Calculated properties

LAK gives Ge2SiC (P3m1) (at 16 GPa) an atomic volume of 16.2 Å³ per atom.
PBEsol predicts that MgTe3Zn2 (No. 44) (biaxially strained by +1% in the (001) plane) has an atomic volume of 29.9 Å³ per atom.
PET-OMAD-S (machine-learned potential) predicts that O8TaW3 (No. 10) has an atomic volume of 11.1 Å³ per atom.
PBE predicts that CGe4Si3 (No. 156) has an atomic volume of 19.6 Å³ per atom.
LDA predicts that AlGa2In2N5 (No. 160) (+3% uniaxial strain parallel to [11-20]) has an atomic volume of 10.4 Å³ per atom.
PBEsol gives MgO2Zn (No. 5) (+1.5% uniaxial strain parallel to [010]) an atomic volume of 11.9 Å³ per atom.
PBEsol predicts that TiTa2W2Cr (C2/m) (+2.4% uniaxial strain along [100]) has an atomic volume of 16.1 Å³ per atom.
PET-OMAD-S (machine-learned potential) predicts that NbRh (No. 51) has an atomic volume of 15.4 Å³ per atom. In the lab, it shows a volume of 15.25 Å³/atom (diffraction).
r2SCAN predicts that CdZn2Se3 (P3m1) (+1.5% uniaxial strain along [11-20]) has an atomic volume of 24.8 Å³ per atom.
PBE gives Mo4NiP (No. 124) an atomic volume of 14.1 Å³ per atom.
PBE predicts that Ge5Si7 (No. 156) has an atomic volume of 21.7 Å³ per atom.
PBE gives NaO9W3 (No. 191) an atomic volume of 14.2 Å³ per atom.
PET-OMat-S (machine-learned potential) gives Mn5Si3 (No. 193) (biaxially strained by +1.5% in the (0001) plane) an atomic volume of 12.0 Å³ per atom. As measured, unstrained Mn5Si3 (P63/mcm) has a volume of 12.38 Å³/atom (diffraction).
SevenNet-0 (machine-learned potential) predicts that LuYO3 (P3m1) has an atomic volume of 13.3 Å³ per atom.
PBEsol predicts that AsCu3S4 (No. 31) (biaxially strained by -1.5% in the (001) plane) has an atomic volume of 17.4 Å³ per atom. When unstrained AsCu3S4 (Pmn21) is measured, the volume is 18.37 Å³/atom (diffraction).
PBE predicts that AsIn2Sb (No. 156) has an atomic volume of 33.0 Å³ per atom.
PET-OMAD-S (machine-learned potential) predicts that cubic BaCl2 (No. 225) has an atomic volume of 31.7 Å³ per atom. In experiments on it, the volume is 32.95 Å³/atom (diffraction).
LDA predicts that C2Hf2N3Ti3 (No. 139) (biaxially strained by +2.4% in the (001) plane) has an atomic volume of 10.8 Å³ per atom.
LDA predicts that CNZr3 (No. 161) (biaxially strained by -1% in the (10-10) plane) has an atomic volume of 14.1 Å³ per atom.
PBEsol predicts that Al3GaO8Zn2 (No. 166) has an atomic volume of 9.7 Å³ per atom.
LDA predicts that Fe6Ga6Y (No. 71) has an atomic volume of 13.1 Å³ per atom.
r2SCAN+rVV10 gives Cl6Mo (No. 229) an atomic volume of 33.9 Å³ per atom.
PET-OMat-S (machine-learned potential) gives PbSi5C6 (P31m) an atomic volume of 11.6 Å³ per atom.
PET-OMat-S (machine-learned potential) predicts that Ti2SiGe (Pmmm) (+2% biaxial strain in the (001) plane) has an atomic volume of 15.6 Å³ per atom.